Computed values

According to SevenNet-l3i5+D3(BJ) (machine-learned potential), tetragonal Ac<sub>2</sub>HfN<sub>2</sub>S<sub>2</sub> (No. 139) (+3% uniaxial deformation along [001]) has a mean atomic volume of 19.7 Å^3/atom.

According to LDA, fcc Ar has a mean atomic volume of 29.7 Å^3/atom.

According to OFR2, tetragonal Hf<sub>3</sub>Mn<sub>2</sub>Ag (No. 123) has a mean atomic volume of 16.6 Å^3/atom.

At the PBEsol level, rhombohedral InF<sub>3</sub> (No. 167) (remark: doubtful: the pseudopotential, basis or grid may have caused an error) shows a mean atomic volume of 14.9 Å^3/atom. In experiments on InF3 (R-3c), the volume is 15.19 Å³/atom (diffraction).

According to r2SCAN, orthorhombic KBaI<sub>2</sub>Br (No. 47) (geometry optimized under 1.5 GPa from a Pmmm cell) has a mean atomic volume of 47.0 Å^3/atom.

At the r²SCAN+D3(BJ) level, triclinic C<sub>34</sub>H<sub>20</sub>F<sub>4</sub>O<sub>2</sub> (No. 2) (at 6 GPa) shows a mean atomic volume of 7.9 Å^3/atom. When C34H20F4O2 (P-1) at ambient pressure is measured, the volume is 10.09 Å³/atom (93 K, diffraction).

According to HSE06+D3, tetragonal YOBr (No. 129) has a mean atomic volume of 20.8 Å^3/atom.

At the LDA level, hexagonal CdAl<sub>2</sub>HfO<sub>6</sub> (No. 187) shows a mean atomic volume of 11.8 Å^3/atom.

According to HSE06, hexagonal NbP<sub>2</sub> (No. 191) has a mean atomic volume of 14.4 Å^3/atom.

At the r2SCAN level, monoclinic Ni<sub>3</sub>Au<sub>2</sub>CuSn<sub>2</sub> (No. 6) (-1.2% uniaxial deformation along [100]) shows a mean atomic volume of 14.9 Å^3/atom.

According to r²SCAN+D4, triclinic C<sub>4</sub>H<sub>5</sub>F<sub>3</sub>O<sub>3</sub> (No. 2) (at 6 GPa) has a mean atomic volume of 7.7 Å^3/atom. When C4H5F3O3 (P-1) at ambient pressure is measured, the volume is 9.98 Å³/atom (100 K, diffraction).

According to HSE06, monoclinic Sc<sub>2</sub>GeSe<sub>4</sub> (No. 12) has a mean atomic volume of 24.6 Å^3/atom.

According to MACE-MPA-0 (machine-learned potential), Ba2BiAsO6 (Fm-3m) has a mean atomic volume of 15.1 Å^3/atom.

According to optPBE-vdW, VPtAl (P63/mmc) (spins alternating (0001) planes) has a mean atomic volume of 14.9 Å^3/atom.

At the PBEsol level, tetragonal Cs<sub>2</sub>CuBrCl<sub>6</sub> (No. 139) shows a mean atomic volume of 29.0 Å^3/atom.

At the CHGNet 0.3.0 (machine-learned potential) level, orthorhombic Ca<sub>2</sub>BiInS<sub>5</sub> (No. 36) (at 4 GPa) shows a mean atomic volume of 21.9 Å^3/atom.

At the PBEsol level, orthorhombic CsNa<sub>2</sub>P (No. 59) shows a mean atomic volume of 31.0 Å^3/atom.

At the r²SCAN-L level, monoclinic Al<sub>5</sub>Te<sub>6</sub> (No. 12) shows a mean atomic volume of 25.9 Å^3/atom.

At the PBEsol level, hexagonal ordered Si<sub>0.5</sub>Ge<sub>0.5</sub> (No. 187) (biaxially strained by +1.5% in the (10-10) plane) shows a mean atomic volume of 21.9 Å^3/atom.

At the PET-MAD-S 1.6 (machine-learned potential) level, orthorhombic Sn<sub>4</sub>CSi<sub>3</sub> (No. 38) (biaxially strained by -1% in the (001) plane) shows a mean atomic volume of 24.0 Å^3/atom.

According to r²SCAN+D3(BJ), C4H12Br4FeP (F-43m) (at 0.5 GPa) has a mean atomic volume of 14.4 Å^3/atom.

At the HSE06 level, intermetallic CeCu2Pb2 (I4/mmm, No. 139) shows a mean atomic volume of 23.2 Å^3/atom.

According to CHGNet 0.3.0 (machine-learned potential), monoclinic Ru<sub>4</sub>CoIr<sub>7</sub> (No. 5) has a mean atomic volume of 14.0 Å^3/atom.

At the PBEsol level, KNaCu2S2 (Pmma) (Cm order with 57% unlike pairs) (remark: doubtful: it relaxed to a cell whose proportions differ from the given one's by over 8%) shows a mean atomic volume of 19.4 Å^3/atom.

According to r2SCAN, orthorhombic Sc<sub>3</sub>Pt<sub>2</sub>Ga (No. 71) (biaxially strained by -1% in the (010) plane) has a mean atomic volume of 18.6 Å^3/atom.

At the r2SCAN level, Pd2Ge3 (P63/mmc) shows a mean atomic volume of 17.6 Å^3/atom.

According to PET-OMat-S (machine-learned potential), tetragonal Mn<sub>2</sub>Fe<sub>3</sub>Ni<sub>2</sub> (No. 107) has a mean atomic volume of 11.0 Å^3/atom.

At the MACE-MPA-0 (machine-learned potential) level, rhombohedral Nb<sub>2</sub>PtCo<sub>3</sub> (No. 166) (+2% uniaxial deformation along [1-100]) shows a mean atomic volume of 13.8 Å^3/atom.

According to EAM (force field), trigonal Ta<sub>3</sub>Pt<sub>3</sub>Cu<sub>4</sub> (No. 156) has a mean atomic volume of 14.1 Å^3/atom.

At the LDA level, monoclinic PdTeI<sub>2</sub> (No. 11) (remark: doubtful: this method may have relaxed the cell to another structure than the given one) shows a mean atomic volume of 28.8 Å^3/atom.

According to MACE-MPA-0 (machine-learned potential), cubic NaBaZnBi (No. 216) has a mean atomic volume of 33.1 Å^3/atom.

According to SCAN, hexagonal ZnMoN<sub>2</sub> (No. 186) has a mean atomic volume of 10.5 Å^3/atom.